Simulation summary

Cu2FeAlRh2O7 (R3m) / r²SCAN+U+rVV10 / volume: 11.0 Å^3/atom
K2NiF4-type Ba2ZrS4 / HSEsol / computed bandgap: 1.25 eV
Li1 O12 P3 Ti2 (R-3c) / r2SCAN / total magnetic moment per atom: 0.00 μB per atom
HgAs4 (P21/c) / HSE06 / computed E_g^dir: 0.67 eV
Ni1 Pt1 S2 (Pmna) / r²SCAN+rVV10 / ΔE_f: -0.48 eV/atom
N1 Ti3 (P6_222) / r2SCAN / ΔE_f: -1.02 eV/atom
Cr1 Ni1 O3 (P-1) / r²SCAN+U / bulk modulus B: 204 GPa
Bi1 Cr1 Mg2 (P4mm) / PET-OMat, harmonic, on a structure that the potential relaxed and DFT didn't / MLIP-predicted lowest ω_opt(Γ) (< 0 if imaginary): -4 cm⁻¹ / highest Γ-point phonon frequency without LO-TO splitting (machine-learning potential): 326 cm⁻¹ / MLIP-predicted frequency of the softest cell-doubling mode (negative for an unstable mode): -70 cm⁻¹ / wavenumber of the largest imaginary mode from a machine-learned force field (written as negative, 0 if absent): -70 cm⁻¹ / highest phonon frequency from a machine-learned interatomic potential: 326 cm⁻¹
Cu4VO4 (Immm) / HSE06 / computed E_g^dir: 2.00 eV / volumetric mass density: 5.71 g/cm³
Co2 F7 Ga1 (C222_1) / r²SCAN+U / computed bandgap: 3.84 eV
hexagonal Bi2Ge2Te5 (P-3m1) / r²SCAN+D4 / total magnetic moment per atom: 0.00 μB per atom
Cu1 O1 (R-3c) / a test of r²SCAN+U's magnetic order (no splitting calculated) (remark: not an altermagnet) / average altermagnetic spin splitting (HSE06): 0.000 eV
H11 N30 Re1 Si18 (P1) / r2SCAN / bulk modulus B: 100 GPa
C1 Mo2 (Pnnm) / r2SCAN / elastic shear modulus: 158 GPa / elastic modulus (E): 404 GPa [measured: C1 Mo2 (Pbcn): shear modulus 139 GPa (ultrasonic pulse-echo); C1 Mo2 (phase not stated): Young's modulus 533 GPa (ceramic, 298 K)]
Y2RuO7 (Cm) / r²SCAN+rVV10 (remark: the magnetic order is undecided) / maximum local magnetic moment: 1.53 Bohr magnetons / μ_0M_s: 0.00 T / spin polarization ratio at the Fermi energy (absolute value): 0.00 % / energy of the lowest non-ferromagnetic order relative to the ferromagnetic state: -17 meV per magnetic atom
ε-FeSi / r2SCAN / bulk modulus B: 197 GPa [measured: bulk modulus 176 GPa (B20, single crystal, single-crystal X-ray diffraction)]
In2 Mg1 O5 Sr1 (P2_1/m) / r2SCAN / computed bandgap: 2.81 eV
CuInSn2SiN4 (P21/c) / r²SCAN+rVV10 / computed bandgap: 1.20 eV
Al4 Fe2 Te12 Zn3 (P1) / HSE06 / computed bandgap: 1.32 eV
Al1 Nb3 O6 (P6_3/mcm) / r2SCAN / ΔE_f: -2.71 eV/atom
Fe1 Mg1 O12 V4 (P2/m) / r²SCAN+U / volume: 11.3 Å^3/atom
Be3 Bi2 P4 (P-1) / r²SCAN+rVV10 / total magnetic moment per atom: 0.00 μB per atom
In2Al3N5 (P63/mmc) / r2SCAN / volumetric mass density: 4.33 g/cm³ / ΔE vs. competing phases: 290 meV per atom / cohesive energy of the solid: 4.68 eV/atom
TaSiAs (P4/nmm) / r2SCAN / bulk modulus B: 169 GPa
Al1 As1 Be1 Te1 (Pmn2_1) / r²SCAN+rVV10 / ΔE_f: -0.53 eV/atom
NaBaSb (P-62m) / r²SCAN+rVV10 / volume: 34.9 Å^3/atom
Bi2 Ta1 Ti1 (C2/m) / r²SCAN+rVV10 / total magnetic moment per atom: 0.00 μB per atom
F8 Mn3 (Cmmm) / r²SCAN+U / total magnetic moment per atom: 1.18 μB per atom
Be3 Co1 (Fm-3m) / r2SCAN / elastic shear modulus: 93 GPa / elastic modulus (E): 233 GPa
Al1 Sb3 Sn1 Zn1 (P3m1) / r²SCAN+rVV10 / ΔE_f: -0.07 eV/atom
Al1 Co2 Hf2 (P4/mbm) / r2SCAN / volumetric mass density: 10.44 g/cm³ / ΔE vs. competing phases: 112 meV per atom / cohesive energy of the solid: 5.53 eV/atom / electronic density of states at the Fermi level N(E_F): 0.69 per eV per atom
Se3 Sn1 (C2/m) / r²SCAN+rVV10 / volumetric mass density: 4.25 g/cm³ / ΔE vs. competing phases: 149 meV per atom / cohesive energy of the solid: 3.08 eV/atom